Computed values

| formula | space group | case | observed | theory | remark | result |
|---|---|---|---|---|---|---|
| Mg3Zn5S8 | Pm | -1% biaxial strain in the (100) plane | - | r2SCAN meta-GGA | - | hole mass (harmonic mean over directions) 0.562 m_e; energy relative to the unstrained cell 1.621 meV/atom; mean in-plane stress, positive in tension -1.195 GPa |
| B2 AlRu | Pm-3m, #221 | - | - | r2SCAN meta-GGA | - | density of states within about 0.2 eV of the Fermi level 0.747 states/eV per atom; mean Fermi velocity 5.870 10⁵ m/s |
| clinocervantite (SbO2) | - | uniaxial strain ∥ [100]: +3%, transverse dimensions constant | unstrained SbO2 (Pna21): band gap 3.26 eV (powder, UV-vis absorption at room temperature) | SCAN | - | computed smallest direct gap 2.568 eV |
| NiPSe3 | C2/m, #12 | - | - | rev-vdW-DF2 | - | magnetic moment 0.00 μB per atom |
| TeO2 | Pmc21 | - | TeO2 (amorphous): optical gap 3.44 eV | HSE06@PBE | - | computed band gap 4.40 eV |
| aluminum antimonide AlSb | F-43m, #216 | uniaxial strain ∥ [110]: +1.6%, transverse dimensions constant | - | GGA-PBE | - | lowest optical phonon at the zone centre (negative if imaginary) 297.4 cm⁻¹ |
| intermetallic RuRhAl2 | P4/mmm, #123 | -2% uniaxial strain parallel to [110] | - | PW91 | - | computed band gap 0.00 eV |
| In3PAs2 | P3m1, #156 | - | - | GGA-PBE | without LO-TO splitting | highest zone-center phonon 292 cm⁻¹ |
| cesium sodium scandium fluoride Cs2NaScF6 | Fm-3m, #225 | - | - | CHGNet 0.3.0 (machine-learned potential) | - | volume 18.2 Å³ per atom |
| intermetallic RhCuAl2 | Fm-3m, #225 | - | - | GGA-PBE | - | formation energy -0.62 eV per atom |
| lanthanum scandium titanium oxide La2ScTiO6 | P4/mmm, #123 | at a pressure of 3 GPa | - | GGA-PBE | - | change in volume -1.737 % |
| cadmium zinc sulfide CdZnS2 | P3m1, #156 | (11-20) plane strained biaxially by +3% | - | HSE06@PBE | - | computed smallest direct gap 2.055 eV |